Q: What does PBE give for Mg₂Cu₂ZnSi (space group No. 63) (compare: mixture)?
A: The volume per atom (PBE) is 15.00 Å³/atom and the formation energy ΔEf at the Perdew–Burke–Ernzerhof level is -0.186 eV atom⁻¹.

Task: estimate the r2SCAN+U result for Cs₂K₂Ti₃F₁₃ (space group No. 123).
Answer: net spin moment 0.00 μB per atom

Q: What does HSE06 give for BaFe₂Se₃ (space group No. 38)?
A: The computed bandgap energy is 2.01 eV.
In the lab, BaFe2Se3 (Pnma) shows a band gap of 0.25 eV (single crystal, 300 K, optical conductivity onset from reflectivity).

Q: What does r2SCAN give for RbXeF5 (space group Imm2)?
A: The cell volume per atom is 21.5 Å³/atom.

Q: What does the free ion's multiplets give for GdFeSi (space group P4/nmm)?
A: The effective magnetic moment of the free f ion at 300 K is 7.9 μ_B.

Task: estimate the r2SCAN+rVV10 result for PbMgGe₂O₆ (space group No. 15).
Answer: computed min. direct gap 3.78 eV

Q: What does HSE06+D3 give for bismuth indate (space group No. 62)?
A: The cell volume per atom is 13.3 Å³/atom.
Experiment gives it a volume of 13.99 Å³/atom (diffraction).

Q: What does r2SCAN give for SrIr₂As₂ (space group No. 139)?
A: The modulus of rigidity (G) is 30 GPa and the modulus of elasticity is 82 GPa.

Task: estimate the r2SCAN result for CdSbO₂F (space group No. 129).
Answer: cell volume per atom 14.8 Å³/atom

Task: estimate the HSE06 result for NaCdAs (space group No. 194).
Answer: computed bandgap energy 0.46 eV

Task: estimate the r2SCAN result for MgCuSb (space group No. 62).
Answer: energy released on O₂ uptake 9.87 eV per molecule and O₂ mass uptake (step 1) 7.6 %

Task: estimate the r2SCANh result for cadmium pyrosulfate (space group No. 14).
Answer: E_f -1.42 eV atom⁻¹

Task: estimate the G0W0 with the Bethe-Salpeter equation (from r2SCAN) result for ordered Sr₀.₅Ca₀.₅O (space group No. 141).
Answer: computed G0W0+BSE optical gap 5.50 eV, lowest direct exciton energy (G0W0+BSE) 5.50 eV and computed Eb of the optical-gap exciton 0.48 eV

Task: estimate the HSE06 result for antimony sulfide iodide (space group No. 62).
Answer: computed bandgap energy 2.17 eV
Experimentally, it has a band gap of 1.89 eV (paraelectric orthorhombic Pnma, single crystal, 300 K, optical absorption spectroscopy).

Q: What does G0W0 with spin-orbit coupling give for sodium tetrafluoroaurate(III) (space group No. 140)?
A: The computed bandgap energy is 6.21 eV.

Task: estimate the r2SCAN+rVV10 result for CsVH₃ (space group No. 194).
Answer: E_f -0.36 eV atom⁻¹

Q: What does r2SCAN give for Na2MnH2O (space group Cc)?
A: The cell volume per atom is 13.8 Å³/atom.

Task: estimate the r2SCAN result for La₂Cd₇In₂Bi₉ (space group No. 8).
Answer: ρ 7.82 g/cm³, formation energy ΔEcp relative to the most competing phases 57 meV/atom, cohesive energy (E_coh) 2.27 eV atom⁻¹ and total DOS at the Fermi energy 0.21 per eV per atom

Q: What does r2SCAN give for Ta3C2N (space group R-3m)?
A: The formation energy ΔEcp relative to the most competing phases is 42 meV/atom and the total DOS at the Fermi energy is 0.27 per eV per atom.

Task: estimate the r2SCAN result for LiCuFe4O8 (space group R3m).
Answer: cell volume per atom 10.1 Å³/atom

Task: estimate the r2SCAN result for Fe₅Pt₃ (space group No. 65).
Answer: net spin moment 2.06 μB per atom

Task: estimate the r2SCAN+rVV10 result for CuTe2Cl (space group P21).
Answer: compression modulus 20 GPa

Task: estimate the r2SCAN linear response result for Sr2NiH2O2 (space group I4/mmm).
Answer: width of the magnon spectrum calculated by linear response 552 meV, linear-response Curie–Weiss temperature ΘCW -1032 K and linear-response magnon speed 209.6 km s⁻¹

Task: estimate the HSE06 result for Sr₃Co(CN)₃ (space group No. 176).
Answer: computed min. direct gap 2.03 eV

Q: What does r2SCAN give for CuBO2 (space group R-3m)?
A: The ρ is 5.88 g/cm³, the formation energy ΔEcp relative to the most competing phases is 710 meV/atom and the cohesive energy (E_coh) is 5.06 eV atom⁻¹.

Q: What does r2SCAN give for FeRhF₆ (space group No. 225)?
A: The cell volume per atom is 14.7 Å³/atom.

Task: estimate the r2SCAN+U result for FeAlO₃ (space group No. 155).
Answer: ρ 4.65 g/cm³

Task: estimate the r2SCAN result for quaternary Heusler VMnCoAl (space group No. 216).
Answer: ρ 6.92 g/cm³, formation energy ΔEcp relative to the most competing phases 91 meV/atom and cohesive energy (E_coh) 4.36 eV atom⁻¹

Q: What does HSE06 give for mercury oxide (space group No. 57)?
A: The computed min. direct gap is 2.74 eV.

Q: What does r2SCAN give for MgMn₆Si₆ (space group No. 191)?
A: The ρ is 5.11 g/cm³, the cohesive energy (E_coh) is 4.03 eV atom⁻¹ and the total DOS at the Fermi energy is 0.437 per eV per atom.

Task: estimate the r2SCAN+rVV10 result for AlHSe (space group No. 24).
Answer: net spin moment 0.00 μB per atom

Task: estimate the r2SCAN+rVV10 result for LuCuP₂Se₆ (space group No. 163).
Answer: net spin moment 0.00 μB per atom